Simulation summary

We ran revPBE on ScY2BN4 (Cm) and found that its calculated band gap E_g is 1.7 eV.
When WAlCN (P3m1) is calculated with WC, the calculated band gap E_g is 0.0 eV.
When rock salt PbTe is calculated with hybrid DFT (HSE06), the calculated band gap E_g is 1.1 eV. Experimentally, it has a band gap of 0.3 eV (approximate).
We ran DFT-PBEsol on TiZrO4 (Cmmm) and found that its calculated band gap E_g is 2.1 eV. In experiments on TiZrO4 (alloy, Pbcn), the band gap is 3.65 eV (diffuse reflectance at room temperature).
When Nb2CrCN2 (Immm) (biaxial ε_∥ = +1.2%, (001) plane) is calculated with DFT-PBEsol, the calculated band gap E_g is 0.0 eV.
We ran DFT (r2SCAN) on Zr2SrBaO6 (Amm2) (biaxial ε_∥ = +3%, (010) plane) and found that its calculated band gap E_g is 3.5 eV.
When NbBiO4 (Cmmm) is calculated with HSE06@PBE, the calculated band gap E_g is 2.7 eV. Experiment gives NbBiO4 (phase not stated) a band gap of 2.6 eV.
We ran DFT-PBE on CSi5 (I-4m2) and found that its calculated band gap E_g is 0.0 eV.